AgSeO4 (space group P-1); DFT-PBEsol; VRH shear modulus G 11.05 GPa; Young's modulus (Voigt–Reuss–Hill average) 28.43 GPa; ν_VRH 0.286; polycrystalline longitudinal elastic wave velocity v_l 2.886 km s⁻¹; speed of sound (shear waves, polycrystal) 1.580 km s⁻¹; θ_D^el 209.6 K
ordered HfSnSe1.5S2.5 (space group Cm, monoclinic); PET-OMat-S+D3(BJ) (machine-learned potential); VRH shear modulus G 21.94 GPa; Young's modulus (Voigt–Reuss–Hill average) 55.19 GPa; highest Γ-point phonon frequency of the simulation cell 328.1 1/cm; mixing energy relative to HfSnS4 and HfSnSe4 in the P3m1 structure -5.200 meV atom⁻¹; ν_VRH 0.258
Sr2Pd3 (space group Immm, orthorhombic); PET-OMat-S (machine-learned potential); VRH shear modulus G 22.93 GPa; Young's modulus (Voigt–Reuss–Hill average) 61.04 GPa; ν_VRH 0.331; polycrystalline longitudinal elastic wave velocity v_l 3.644 km s⁻¹; speed of sound (shear waves, polycrystal) 1.831 km s⁻¹; θ_D^el 211.9 K
Rh2ZnAl (space group P4/mmm, tetragonal); PET-MAD-S 1.6 (machine-learned potential); VRH shear modulus G 100.2 GPa; Young's modulus (Voigt–Reuss–Hill average) 253.8 GPa; c11 303.9 GPa; c12 120.8 GPa; c13 123.0 GPa; c33 289.3 GPa
alpha-Ti (space group P63/mmc); PET-OMAD-S (machine-learned potential); VRH shear modulus G 47.73 GPa; Young's modulus (Voigt–Reuss–Hill average) 124.9 GPa; c11 174.6 GPa; c12 79.09 GPa; c13 68.97 GPa; c33 195.8 GPa [experiment: shear modulus = 44 GPa, Young's modulus = 106 GPa (99.8-99.9% pure), C11 = 162.4 GPa (single crystal, 300 K), C12 = 90 GPa (single crystal), C13 = 69 GPa (hcp alpha, single crystal, ultrasonic), C33 = 180.7 GPa (single crystal)]
Ti4RhPd (space group P4/mmm, tetragonal); PET-OMat-S (machine-learned potential); VRH shear modulus G 59.63 GPa; Young's modulus (Voigt–Reuss–Hill average) 157.1 GPa; c11 210.5 GPa; c12 121.2 GPa; c13 113.4 GPa; c33 179.8 GPa
TiTaVRh (space group F-43m, cubic); PET-OMAD-S (machine-learned potential); VRH shear modulus G 57.68 GPa; Young's modulus (Voigt–Reuss–Hill average) 156.7 GPa; c11 303.0 GPa; c12 125.8 GPa; c44 42.98 GPa; ν_VRH 0.359
Sc2Se2Te (space group Immm, orthorhombic); MACE-MPA-0+D3(BJ) (machine-learned potential); VRH shear modulus G 33.22 GPa; Young's modulus (Voigt–Reuss–Hill average) 78.32 GPa; ν_VRH 0.179; polycrystalline longitudinal elastic wave velocity v_l 4.161 km s⁻¹; speed of sound (shear waves, polycrystal) 2.602 km s⁻¹; θ_D^el 290.2 K
Pt9CdIn2 (space group P-3m1); PET-OMAD-S (machine-learned potential); VRH shear modulus G 58.39 GPa; Young's modulus (Voigt–Reuss–Hill average) 159.5 GPa; highest Γ-point phonon frequency of the simulation cell 185.1 1/cm; mixing energy relative to Pt3In and Pt3Cd in the Pm-3m structure 2.161 meV atom⁻¹; ν_VRH 0.366; polycrystalline longitudinal elastic wave velocity v_l 3.883 km s⁻¹
CrSnS2 (space group R-3m, rhombohedral); MACE-MPA-0 (machine-learned potential) (remark: not the ground state); VRH shear modulus G 10.39 GPa; Young's modulus (Voigt–Reuss–Hill average) 29.23 GPa; c11 83.33 GPa; c12 41.84 GPa; c13 25.92 GPa; c33 117.8 GPa
TaNbW2BC (space group P1); PET-OMat-S (machine-learned potential); VRH shear modulus G 106.3 GPa; Young's modulus (Voigt–Reuss–Hill average) 278.7 GPa; highest Γ-point phonon frequency of the simulation cell 723.4 1/cm; mixing energy relative to TaNbW2C2 and TaNbW2B2 in the Pm structure -10.49 meV atom⁻¹; ν_VRH 0.311; polycrystalline longitudinal elastic wave velocity v_l 5.355 km s⁻¹
ordered Sn0.25Ge0.75S0.5Se0.5 (space group R3m, rhombohedral); DFT (LDA); VRH shear modulus G 33.85 GPa; Young's modulus (Voigt–Reuss–Hill average) 83.66 GPa; c11 118.7 GPa; c12 28.03 GPa; c13 35.31 GPa; c33 60.74 GPa
Y2ZrAg3 (space group P-3m1, trigonal); PET-OMat-S (machine-learned potential); VRH shear modulus G 19.16 GPa; Young's modulus (Voigt–Reuss–Hill average) 52.77 GPa; c11 107.7 GPa; c12 59.58 GPa; c13 48.76 GPa; c33 114.7 GPa
Cd2Zn5Te7 (space group R3m); Stillinger-Weber (force field); VRH shear modulus G 20.56 GPa; Young's modulus (Voigt–Reuss–Hill average) 54.25 GPa; c11 84.09 GPa; c12 38.33 GPa; c13 32.56 GPa; c33 76.16 GPa
ordered Mg0.25Hg0.75O (space group P-43m, cubic); MACE-MPA-0 (machine-learned potential) (remark: doubtful: the cell is unstable against strain in DFT); VRH shear modulus G 13.07 GPa; Young's modulus (Voigt–Reuss–Hill average) 37.42 GPa; c11 100.0 GPa; c12 86.72 GPa; c44 20.51 GPa; ν_VRH 0.432
SrCaLa4In2N2 (space group I4/mmm); PET-MAD-S 1.6 (machine-learned potential); VRH shear modulus G 40.80 GPa; Young's modulus (Voigt–Reuss–Hill average) 101.2 GPa; highest Γ-point phonon frequency of the simulation cell 354.2 1/cm; ν_VRH 0.240; polycrystalline longitudinal elastic wave velocity v_l 4.497 km s⁻¹; speed of sound (shear waves, polycrystal) 2.629 km s⁻¹